Computed values

Within PET-MAD-S 1.6 (machine-learned potential), BaSiF6 [Fm-3m] is found to have a volume of 19.7 Å³ per atom. In the lab, BaSiF6 (R-3m) shows a volume of 13.08 Å³/atom (diffraction).
WVS3Se [P3m1] was studied in rVV10, where its density of states within about 0.2 eV of the Fermi level equals 0.330 states/eV per atom, its spin polarisation near the Fermi level equals -62.11 % and its largest spin moment on one atom equals 0.771 μB.
rhombohedral BaSrZnGe (barium strontium zinc germanide) [R3m] was studied in PET-OMat-S (machine-learned potential), where its lowest optical phonon at the zone centre (negative if imaginary) equals 47.33 cm⁻¹.
monoclinic MgPbSn4Se6 (magnesium lead tin selenide) [P2/m] was studied in PBEsol, where its lowest optical phonon at the zone centre (negative if imaginary) equals 36.44 cm⁻¹.